Calculated properties

* tetragonal V3ZrN4 in I4/mmm, no. 139: PET-MAD-S 1.6 (machine-learned potential) frequency of the lowest Γ-point optical mode (negative values denote imaginary frequencies) -195.3 1/cm
* L12 Pt3Zr in Pm-3m, no. 221, ε_biax = -0.75% in the (001) plane: EAM (force field) mean atomic volume 17.5 Å³ per atom; vs experiment: unstrained Pt3Zr (Pm-3m): volume 15.88 Å³/atom (diffraction)